Calculated properties

| compound | symmetry | system | method | remark | result | observed |
|---|---|---|---|---|---|---|
| MnCu<sub>3</sub>Zn<sub>4</sub> | P4/mmm, tetragonal | +0.75% biaxial strain in the (100) plane | PBEsol | - | lattice parameter c 13.75 angstrom; volumetric mass density 8.407 g cm⁻³; mean nearest-neighbour distance 2.564 angstrom; shortest bond length from Zn to its first coordination sphere 2.558 angstrom; longest Zn–X distance (X = first-shell neighbor) 2.719 angstrom; strain perpendicular to the (100) plane -0.753 % | - |
| MgCu<sub>2</sub>SiS<sub>4</sub> | I-42m, tetragonal | - | HSE06 | - | electron effective mass m* 0.26 mₑ | - |
| Al2W3O12 | Pbcn | - | r²SCAN | - | cell volume per atom 15 A^3/atom | - |
| RbCrI<sub>3</sub> | C2/m, monoclinic | - | r²SCAN | - | cell volume per atom 40 A^3/atom | RbCrI3 (C2): volume 37.65 Å³/atom (diffraction) |
| Cs<sub>4</sub>Cu<sub>2</sub>PSb | Amm2, orthorhombic | - | PBEsol | - | volumetric mass density 4.845 g cm⁻³; mean nearest-neighbour distance 2.916 angstrom; a-axis length 6.524 angstrom; b-axis length 11.30 angstrom; lattice parameter c 7.542 angstrom; Cs-site bond length averaged over the 15 nearest neighbours 3.961 angstrom | - |
| SrMgYTaO6 | F-43m | - | vdW-DF-cx | - | heat of formation -3.2 eV per atom | - |
| LiNbO3-type ZnGeO3 | R3c | -2.4% biaxial strain in the (11-20) plane | MS-B86bl | - | cell volume per atom 9 A^3/atom | - |
| Sb<sub>4</sub>Se<sub>3</sub> | R-3m, rhombohedral | - | PET-OMAD-S+D3(BJ) (machine-learned potential) | - | Voigt–Reuss–Hill shear modulus 19.17 GPa; Young's modulus (Voigt–Reuss–Hill average) 50.82 GPa; elastic modulus C<sub>11</sub> 74.75 GPa; elastic modulus C<sub>12</sub> 29.42 GPa; elastic modulus C<sub>13</sub> 43.09 GPa; elastic modulus C<sub>33</sub> 56.91 GPa | - |
| SnReSe<sub>4</sub> | C2/m, monoclinic | - | HSE06 | doubtful: it includes the strain energy of another functional's geometry | heat of formation -0.2 eV per atom | - |
| NaCl-type PuBi | - | - | LDA | - | cell volume per atom 30 A^3/atom | - |
| FeCo<sub>3</sub>Pt<sub>3</sub> | R3m, rhombohedral | - | PBEsol+DMFT | - | maximum dynamically screened moment of a d shell in the paramagnetic state 2.339 μB; maximum instantaneous local moment of a d shell 2.671 μB | - |
| CrRu<sub>3</sub> | Pm-3m, cubic | on the lattice of CrCo3 | PBEsol | - | electronic density of states near the Fermi level (within about 0.2 eV) 0.822 states/eV per atom; average electron speed at the Fermi level 5.789 10⁵ m/s; Voigt–Reuss–Hill shear modulus 355.8 GPa; Young's modulus (Voigt–Reuss–Hill average) 941.5 GPa; elastic modulus C<sub>11</sub> 1161 GPa; elastic modulus C<sub>12</sub> 750.7 GPa | - |
| Y<sub>2</sub>ScIrIn<sub>3</sub>Sn<sub>2</sub> | Amm2, orthorhombic | - | r2SCAN+D3(BJ) | - | cell volume per atom 23 A^3/atom | - |
| CF-type CaAl<sub>2</sub>O<sub>4</sub> | - | - | HSE06+BSE | - | n at 589 nm including e–h interaction 1.886 | CaAl2O4 (P21/c): refractive index 1.643 (at 589 nm) |
| LaYMn<sub>2</sub>CSi<sub>2</sub> | Cm, monoclinic | - | PBEsol | - | cell volume per atom 16 A^3/atom | - |
| ZnTaNi<sub>2</sub> | P4/mmm, tetragonal | - | HSE06 | - | cell volume per atom 13 A^3/atom | - |